{"compound": "HgCd2S3", "space_group": "I-4m2", "method": "r2SCAN", "cell volume per atom [Å³/atom]": 26}
{"compound": "Li2SbNbO6", "space_group": "R-3", "method": "GW (G₀W₀@PBE)", "theoretical energy band gap [eV]": 4.4}
{"compound": "Al2NiTa", "space_group": "I-4m2", "system": "under uniaxial strain of -3% in the [001] direction", "method": "MACE-MPA-0 (machine-learned potential)", "E_strain [meV/atom]": 4.797, "uniaxial normal stress (compression negative) [GPa]": -3.331}
{"compound": "ZnMgGe2O6", "space_group": "R3", "system": "under uniaxial strain of +2.4% in the [11-20] direction", "method": "HSE06@PBE", "theoretical min. direct gap [eV]": 4.794}
{"compound": "Heusler SnMnNi2", "space_group": "Fm-3m", "method": "TPSS", "average DOS within approximately ±0.2 eV of the Fermi level [states/eV per atom]": 0.618, "mean magnitude of the group velocity on the Fermi surface [10⁵ m/s]": 4.654, "spin polarisation near the Fermi level [%]": -26.05, "largest on-site spin moment [μ_B]": 3.584}
{"compound": "SnMgSb2", "space_group": "R3m", "method": "LDA+SOC", "formation energy per atom [eV/atom]": -0.1}
{"compound": "fct PtFe", "experimental value": "ordered moment = 2.8 μB (for Fe, by neutron diffraction, on a bulk sample)", "method": "LDA (VWN)", "average DOS within approximately ±0.2 eV of the Fermi level [states/eV per atom]": 0.679, "mean magnitude of the group velocity on the Fermi surface [10⁵ m/s]": 4.800, "spin polarisation near the Fermi level [%]": -32.03, "largest on-site spin moment [μ_B]": 2.815}
{"compound": "NbErO4", "space_group": "I-4m2", "system": "(001) plane strained biaxially by -1%", "method": "PBEsol", "theoretical energy band gap [eV]": 0.0}
{"compound": "hexagonal diamond Si", "space_group": "P63/mmc", "system": "-0.5% uniaxial strain along [1-100]", "experimental value": "unstrained Si (Fd-3m): volume = 20.02 Å³/atom (diffraction)", "method": "LDA", "cell volume per atom [Å³/atom]": 19}
{"compound": "inverse perovskite InLa3N", "experimental value": "volume = 26.96 Å³/atom (diffraction)", "method": "PBEsol", "cell volume per atom [Å³/atom]": 26}
{"compound": "TiTa2N3", "space_group": "P-6m2", "system": "at 4 GPa", "method": "SevenNet-l3i5 (machine-learned potential)", "cell volume per atom [Å³/atom]": 11}
{"compound": "InScO3", "space_group": "R3c", "system": "(0001) plane strained biaxially by -4.5%", "method": "PBE", "remark": "without LO-TO splitting", "highest optical phonon frequency at Γ [1/cm]": 664}
{"compound": "SnFeCu2Se4", "space_group": "I-42m", "system": "under uniaxial strain of -1% in the [110] direction", "method": "MACE-MPA-0 (machine-learned potential)", "E_strain [meV/atom]": 0.381, "uniaxial normal stress (compression negative) [GPa]": -0.521}
{"compound": "HgSiSb2", "space_group": "R3m", "method": "LDA", "cell volume per atom [Å³/atom]": 30}
{"compound": "anatase-type SnO2", "space_group": "I41/amd", "experimental value": "SnO2 (rutile (cassiterite), P42/mnm): highest zone-centre phonon = 773 cm⁻¹ (Raman)", "method": "rigid-ion Morse (force field)", "remark": "without LO-TO splitting", "highest optical phonon frequency at Γ [1/cm]": 773}
{"compound": "ordered RbCl0.8I0.2", "space_group": "P4/mmm", "system": "lattice fixed to that of Cs5Cl4I", "method": "PET-MAD-S 1.6 (machine-learned potential)", "remark": "without LO-TO splitting", "highest optical phonon frequency at Γ [1/cm]": 141}
{"compound": "Zn3CdS2Se2", "space_group": "P3m1", "system": "under uniaxial strain of -2.4% in the [1-100] direction", "method": "r²SCAN0", "theoretical energy band gap [eV]": 2.7}
{"compound": "Pt3Se4Te2", "space_group": "C2/m", "system": "at 0.5 GPa", "method": "PBE", "cell volume per atom [Å³/atom]": 23}
{"compound": "CdZnSi2O6", "space_group": "Cm", "system": "(010) plane strained biaxially by -0.75%", "method": "PBE+D3", "theoretical energy band gap [eV]": 1.5}
{"compound": "Bi4SnTe7", "space_group": "P-3m1", "system": "(0001) plane strained biaxially by +3.6%", "method": "HSE06@PBE", "remark": "doubtful: the step to a band edge, which was taken from another method's bands, may not hold here", "theoretical energy band gap [eV]": 0.3}
{"compound": "rock salt GeSe", "method": "PBEsol", "Voigt–Reuss–Hill shear modulus [GPa]": 49.62, "aggregate Young's modulus Y (VRH) [GPa]": 119.2, "C11 [GPa]": 188.0, "C12 [GPa]": 5.77, "C44 [GPa]": 32.23, "Poisson's ratio νH in the Hill approximation": 0.201}
{"compound": "TaRbF3", "space_group": "Pm-3m", "system": "lattice fixed to that of RbVF3", "method": "r2SCAN", "remark": "doubtful: a missing or small moment may come from starting with too little spin, or none", "average DOS within approximately ±0.4 eV of the Fermi level [states/eV per atom]": 0.852}
{"compound": "LiZnPS4", "space_group": "I-4", "system": "-4.5% biaxial strain in the (001) plane", "method": "PBEsol", "lowest zone-center optical phonon frequency (negative if imaginary) [1/cm]": 83.38, "average ε∞": 5.191, "mean long-wavelength refractive index": 2.278, "birefringence Δn (ne − no)": 0.068}
{"compound": "Al3PtCoNi", "space_group": "P4mm", "method": "PET-OMat-S (machine-learned potential)", "cell volume per atom [Å³/atom]": 13}